Calculated properties

ZrSn$_{3}$O$_{8}$ in I$\bar{4}$2m, No. 121; GW (G0W0 from PBE); theoretical band gap 2.64 eV
BaSrSnTiO$_{6}$ in F$\bar{4}$3m, No. 216; PBE (remark: doubtful); hole mass (harmonic mean over directions) 1.157 m_e
Mg5Pb in P-62m, (10-10) surface, 4.8 Å film; EAM (force field); surface energy 0.46 J/m²
CsCl-type RuAl, vanadium replacing Al, 1/16 substitution; r2SCAN; density of states within about 0.4 eV of the Fermi level 0.654 states/eV per atom
Ta3Nb in Fm-3m, W substituting for Ta (next to 4 Nb and 4 Ta), 1 in 24; PET-OMat-S (machine-learned potential); substitution energy -0.11 eV
ordered Cd$_{0.5}$Zn$_{0.5}$O in Pmm2, No. 25, In replacing Cd (InCd), (100) biaxial strain ε$_{∥}$ = +1% (ordered-cell indexing), 10% In; PBE; lattice constant a 3.376 Å; lattice constant b 3.458 Å; lattice constant c 5.018 Å; mean distance from the doped site to its 4 nearest neighbours 2.115 Å; change in volume per atom 0.235 %
ordered Hf$_{1.5}$Zr$_{0.5}$CN in Pm, No. 6, neutral vacancy on the N sublattice (VN) (next to 4 Hf and 2 Zr), 32 atoms per supercell, pure elements as reference; LDA (remark: doubtful: it includes the strain energy of another functional's geometry); formation energy 4.33 eV
ordered Sn$_{0.25}$Ge$_{0.75}$ in P3m1, No. 156, neutral Ge self-interstitial (Ge$_\text{i}$), 36-atom supercell; optB86b-vdW; density of states within about 0.4 eV of the Fermi level 0.176 states/eV per atom
CdInAlO$_{4}$ in Imma, No. 74, N replacing O (NO) (next to 1 Al, 1 Cd and 2 In), 1/16 substitution; mBJ; net spin moment of the cell 1 μB; largest spin moment on one atom 0.550 μB
Hf$_{2}$Ti$_{2}$CN in Cmmm, No. 65, (010) surface, 7.6 Å thick film; PBE; mean distance to the nearest neighbour 2.154 Å; distance between the film's outermost nuclei 6.754 Å; shortest distance between two atoms 2.111 Å
ZnSeO$_{4}$ in P2/c, No. 13, (001) surface, 9.6 Å thick film; PBE (remark: doubtful: the cells may differ in a second way, such as a distortion that only some of them made, so their differences needn't come from the stated change); electron affinity 5.46 eV
ordered Sr$_{0.5}$Ca$_{0.5}$TiO$_{3}$ in I$\bar{4}$2m, No. 121, (100) surface, 10.9 Å thick film; HSE06; theoretical smallest direct gap 4.098 eV
Ta$_{4}$HfNbC$_{6}$ in Cmmm, No. 65; LAK (remark: doubtful); density of states within about 0.4 eV of the Fermi level 0.284 states/eV per atom
W$_{2}$Mo$_{5}$ in C2/m, No. 12, (001) surface, 15.5 Å thick film; r2SCAN; work function 3.90 eV
VNbO4 in I41md, (110) surface, 4.7 Å film; r2SCAN; net magnetic moment 0.33 μB per atom
HInO$_{2}$ in Pmn2$_{1}$, No. 31; PBEsol; lattice constant a 3.293 Å; lattice constant b 4.555 Å; lattice constant c 5.295 Å; density 6.182 g/cm³; mean distance to the nearest neighbour 1.433 Å; shortest distance between two atoms 1.086 Å [experiment: a = 3.27, b = 4.56, c = 5.26 Å (diffraction, on the paper's own axes), density = 6.25 g/cm³ (X-ray density)]